Simulation summary

B$_{8}$AsP$_{3}$Sb$_{4}$ (C2) was studied in PBE0-1/3, where its calculated smallest direct gap equals 2.703 eV. Experimentally, unstrained SiO2 (P42/mnm) has an optical gap of 8.75 eV (single crystal, 290 K, optical absorption threshold). SiO$_{2}$ (P6$_{3}$22) (uniaxially strained by -2.4% along [11$\bar{2}$0], zero transverse strain) was studied in DFT (PBEsol), where its calculated smallest direct gap equals 5.588 eV. SbOBr (P4/nmm) (+3% biaxial strain in the (001) plane) was studied in LDA (VWN), where its hole mass (harmonic mean over directions) equals 0.815 m_e. dolomite (CaMgC$_{2}$O$_{6}$) (uniaxially strained by +1.6% along [11$\bar{2}$0], zero transverse strain) was studied in evGW0@r2SCAN, where its calculated smallest direct gap equals 9.752 eV. Within PET-OMat-S (machine-learned potential), CoPt$_{2}$Cu (P4/mmm) is found to have an elastic constant C44 of 96.99 GPa, a Poisson's ratio (Hill average) of 0.315, a longitudinal speed of sound in a polycrystal of 4.325 km/s, a transverse speed of sound in a polycrystal of 2.249 km/s and an elastic Debye temperature of 313.4 K. Within DFT (r2SCAN), Al$_{5}$SiTe$_{4}$ (I4/m) (constrained to the Sc$_{5}$SiTe$_{4}$ lattice) is found to have a mean distance to the nearest neighbour of 2.726 Å and a mean distance from the Al site to its 6 nearest neighbours of 2.924 Å. LaY5Sc2O12 (P1) (at 9 GPa) was studied in hybrid DFT (HSE06), where its calculated smallest direct gap equals 6.337 eV and its median energy of the optical transitions equals 10.85 eV. Within rev-vdW-DF2, Cu$_{2}$HgGeSeTe$_{3}$ (Cm) is found to have a density of states within about 0.2 eV of the Fermi level of 0.081 states/eV per atom. Within EAM (force field), Co$_{5}$Al (P$\bar{6}$2m) (-2% isotropic strain within the (0001) plane) is found to have an energy relative to the unstrained cell of 11.60 meV/atom and a mean in-plane stress, positive in tension of -9.233 GPa. Mn (P6$_{3}$/mmc) (external pressure of 5 GPa) was studied in DFT (r2SCAN), where its change in volume equals -1.565 %. Within DFT (PBEsol), NpCuPO (P4/nmm) (uniaxially strained by +1.6% along [001]) is found to have a net moment of 0.76 μB/atom. Ag$_{4}$SiCSe$_{6}$ (Pm) was studied in DFT (r2SCAN), where its energy of formation equals 0.03 eV/atom. Within DFT (r2SCAN), Hf$_{2}$S (P6$_{3}$/mmc) (uniaxially strained by -2.4% along [1$\bar{1}$00]) is found to have an energy relative to the unstrained cell of 6.038 meV/atom and a uniaxial stress, positive in tension of -4.085 GPa. Experimentally, TiB2 (P6/mmm) has a C44 of 250 GPa (hexagonal, single crystal, 298 K), a Poisson's ratio of 0.11 (298 K), a longitudinal speed of sound of 10850 m/s (ceramic, ultrasonic), a transverse speed of sound of 7431 m/s (ceramic) and a Debye temperature of 1217 K (from elastic constants, resonant ultrasound spectroscopy). hexagonal TiB$_{2}$ was studied in PET-OMat-S (machine-learned potential), where its elastic constant C44 equals 246.5 GPa, its Poisson's ratio (Hill average) equals 0.126, its longitudinal speed of sound in a polycrystal equals 11.34 km/s, its transverse speed of sound in a polycrystal equals 7.420 km/s and its elastic Debye temperature equals 1183 K. GaAl$_{4}$N$_{5}$ (I4/m) was studied in hybrid DFT (HSE06) (remark: doubtful), where its mean electron mass equals 0.42 m_e. Within r2SCAN+D3(BJ), Lu$_{5}$Se$_{4}$S (I4/mmm) is found to have an energy of formation of -1.89 eV/atom.